Simulation summary

Calculations on the (1 0 0) surface plane of HfTiO4 (hafnium titanium oxide) [C2/m] (10.1 Å thin film) with PBEsol yield an E_vac − E_CBM of 3.75 eV.

With r²SCAN, we obtain for CaBAs [C2/m] a formation energy from the elements of 0.15 eV/atom.

With vdW-DF-cx, we obtain for the Y-Ga compound YGa2 [P6/mmm] an average DOS within approximately ±0.4 eV of the Fermi level of 0.458 states/eV per atom.

With PBEsol, we obtain for a (100) film of In6Al (about 12 Å thick, with Sn for the outermost In) a vacuum work function of 3.88 eV.

Calculations on ScInN2 [C2/m] with PBE (remark: doubtful) yield a directional harmonic mean hole mass ⟨1/m_h*⟩⁻¹ of 0.651 mₑ.

In the lab, CdGeAs2 (I-42d) shows a bulk modulus of 69.9 GPa (from the measured elastic constants of Hailing et al. 1982). Calculations on chalcopyrite CdGeAs2 with LDA yield a bulk modulus B_0 of 65 GPa.

Calculations on HfSeTe [P-6m2] with rev-vdW-DF2 yield an average DOS within approximately ±0.4 eV of the Fermi level of 0.438 states/eV per atom.

Calculations on a 2D form of Hf2ZrTiS8 (hafnium zirconium titanium sulfide) [P2/m] (N = 2 layers) with r2SCAN+D3(BJ) yield a directional harmonic mean hole mass ⟨1/m_h*⟩⁻¹ of 0.252 mₑ.

Calculations on a neutral B interstitial in Fe2Co21B6 [Fm-3m] (29-atom cell) with PBE yield a greatest distance moved by any host atom of 0.044 Å.

Calculations on Ge4SnSiN8 [R3m] with PBEsol yield a theoretical maximum bandgap in the neighbourhood of the Fermi energy of 1.506 eV and a theoretical electronic gap between occupied and empty levels of 1.506 eV.

With PBE, we obtain for a (100) slab of Al5P3As2 (film thickness ~8 Å, {110}-oriented with respect to the parent cubic axes, N in place of the outermost As) an ionization energy of 5.17 eV.

With PBEsol, we obtain for the (1 1 0) Pb2SnSe2Te surface [I4/mmm] (12.2 Å thin film) (remark: doubtful: it includes the strain energy of another functional's geometry) an E_surf of 0.24 J m⁻².

With PBE+D3(BJ), we obtain for a neutral interstitial Li atom in tetragonal GeO2 (supercell of 24 atoms, under germanium-rich conditions) (remark: doubtful: it includes the strain energy of another functional's geometry) an E_form of -0.15 eV.

With AM05, we obtain for the (11-20) surface plane of InGaP2 (indium gallium phosphide) [P3m1] (6.1 Å thin film) (remark: doubtful: it includes the strain energy of another functional's geometry) an E_surf of 0.63 J m⁻².

Calculations on ZrHf5C2N4 [C2/m] with PET-MAD-S 1.6 (machine-learned potential) yield a modulus of rigidity (Hill average) of 154.3 GPa, an aggregate Young's modulus Y (VRH) of 373.0 GPa, a frequency of the highest optical mode at Γ in the computed cell of 599.2 1/cm, a ZrHf5N6–ZrHf5C6 mixing energy (C2/m endmembers as reference) of -56.20 meV/atom, a polycrystalline Poisson's ratio ν (Hill average) of 0.209 and a polycrystalline longitudinal elastic wave velocity v_l of 5.857 km/s.

With optB86b-vdW, we obtain for the (111) surface of MnCo3 [Pm-3m] (5.9 Å film) (remark: doubtful) a vacuum work function of 5.31 eV.